{"formula": "zinc-blende GaAs", "xc": "GFN1-xTB (tight binding)", "remark": "without LO-TO splitting", "highest optical phonon frequency at Γ [cm⁻¹]": 213, "measured": "highest zone-centre phonon = 268.2 cm⁻¹ (far-infrared ellipsometry)"}
{"formula": "ZrMoP", "sg": "P-62m", "case": "+1.6% biaxial strain in the (0001) plane", "xc": "CHGNet 0.3.0 (machine-learned potential)", "average volume per atom [Å^3/atom]": 16.2}
{"formula": "LaBiAl₂O₆ (lanthanum bismuth aluminum oxide)", "sg": "#125", "xc": "LDA", "remark": "doubtful: it includes the strain energy of another functional's geometry", "ΔE relative to the I4̄2m configuration [meV atom⁻¹]": 4.029}
{"formula": "ZrTi₃Si₄ (zirconium titanium silicide)", "sg": "#25", "xc": "PET-OMAD-S (machine-learned potential)", "min. optical phonon freq. at Γ (imag. as negative) [cm⁻¹]": 63.42}
{"formula": "InGa₄Sb₅ (indium gallium antimonide)", "sg": "#160", "case": "-2% biaxial strain in the (0001) plane", "xc": "PET-OMat-S (machine-learned potential)", "average volume per atom [Å^3/atom]": 30.4}
{"formula": "intermetallic Ni₃Cu₃Sn₂", "sg": "#6", "case": "-1% uniaxial strain along [100]", "xc": "PBE", "maximum first-shell bond length around copper [angstrom]": 2.816, "average transverse strain [%]": 0.413}
{"formula": "CuTaS3", "sg": "Pnma", "xc": "PBEsol", "CBM effective mass [m₀]": 0.79}
{"formula": "Co₃NiSi₈ (cobalt nickel silicide)", "sg": "#65", "case": "-1% uniaxial strain along [010]", "xc": "LDA", "theoretical band gap Eg [eV]": 0.00}
{"formula": "SnSrNCl", "sg": "#160", "xc": "PBEsol", "CBM effective mass [m₀]": 0.31}
{"formula": "intermetallic KMgBi", "sg": "#129", "xc": "PBEsol", "shear modulus (VRH average) [GPa]": 13.52, "Young's modulus (Voigt–Reuss–Hill average) [GPa]": 33.59, "C11 [GPa]": 50.41, "C12 [GPa]": 7.02, "C13 [GPa]": 12.42}
{"formula": "TiHfSnBaO₆", "sg": "#216", "xc": "MACE-MPA-0+D3(BJ) (machine-learned potential)", "average volume per atom [Å^3/atom]": 13.4}
{"formula": "Ni₄S₅F₃", "sg": "#44", "xc": "PBEsol", "remark": "doubtful: it includes the strain energy of another functional's geometry", "formation energy per atom [eV per atom]": -0.54}
{"formula": "InPO₄", "sg": "#62", "case": "-1.2% uniaxial strain along [010]", "xc": "PBEsol", "strain energy [meV atom⁻¹]": 0.871, "axial stress under uniaxial loading (tensile positive) [GPa]": -1.572}
{"formula": "MoSe₂ (molybdenum selenide)", "case": "two-dimensional (2D) nanosheet", "xc": "PET-OMat-S (machine-learned potential)", "formation energy per atom [eV per atom]": -0.69}
{"formula": "zinc-blende InAs", "sg": "#216", "case": "+1.5% uniaxial strain along [111]", "xc": "GFN1-xTB (tight binding)", "average volume per atom [Å^3/atom]": 28.3, "measured": "unstrained InAs (F-43m): volume = 27.79 Å³/atom (diffraction)"}
{"formula": "Ge2S3Se", "case": "sheet", "xc": "PBEsol", "theoretical minimum direct band gap [eV]": 0.252}
{"formula": "Hf₂PtNiGe₂ (hafnium platinum nickel germanide)", "sg": "#115", "xc": "r2SCANh", "theoretical minimum direct band gap [eV]": 1.163}
{"formula": "BaCd2P2", "sg": "P-3m1", "case": "-0.8% biaxial strain in the (0001) plane", "xc": "CHGNet 0.3.0 (machine-learned potential)", "average volume per atom [Å^3/atom]": 26.2}
{"formula": "AlGa₂P₂As", "sg": "#156", "case": "at 4 GPa", "xc": "PBEsol", "volume strain εV [%]": -4.429}
{"formula": "intermetallic BaAu₅", "sg": "#191", "case": "+3% uniaxial strain along [1-100]", "xc": "PBEsol", "strain energy [meV atom⁻¹]": 1.834, "axial stress under uniaxial loading (tensile positive) [GPa]": 1.220}
{"formula": "Al₂SeS", "sg": "#187", "case": "-1.5% biaxial strain in the (0001) plane", "xc": "PBE+D3(BJ)", "a [angstrom]": 3.583, "cell parameter along the c axis [angstrom]": 16.14, "ρ [g cm⁻³]": 3.053, "mean nearest-neighbour distance [angstrom]": 2.367, "minimum first-shell distance around Al [angstrom]": 2.321, "maximum first-shell bond length around aluminum [angstrom]": 2.573}
{"formula": "CoPtPd₂Si₄ (cobalt platinum palladium silicide)", "sg": "#6", "case": "-1% uniaxial strain along [010]", "xc": "PBEsol", "a [angstrom]": 5.425, "cell parameter along the b axis [angstrom]": 3.398, "cell parameter along the c axis [angstrom]": 5.983, "ρ [g cm⁻³]": 8.720, "mean nearest-neighbour distance [angstrom]": 2.353, "minimum first-shell distance around Si [angstrom]": 2.305}
{"formula": "WZrS4", "sg": "C2/m", "case": "at 3 GPa", "xc": "LDA", "D(E) averaged from about 0.4 eV below to about 0.4 eV above EF [states/eV per atom]": 0.543}
{"formula": "In2GaTe3", "sg": "Immm", "xc": "PBE", "D(E) averaged from about 0.2 eV below to about 0.2 eV above EF [states/eV per atom]": 0.441}